Calculated properties

- CV2 in P-3m1, no. 164, under uniaxial strain of +1.2% in the [11-20] direction: DFT (LDA) volume per atom 10.3 Å3/atom; vs measured: unstrained CV2 (Pbcn): volume = 10.99 Å³/atom (diffraction)
- MgNbCo2 intermetallic in P4/mmm, no. 123: r2SCAN-L volume per atom 14.3 Å3/atom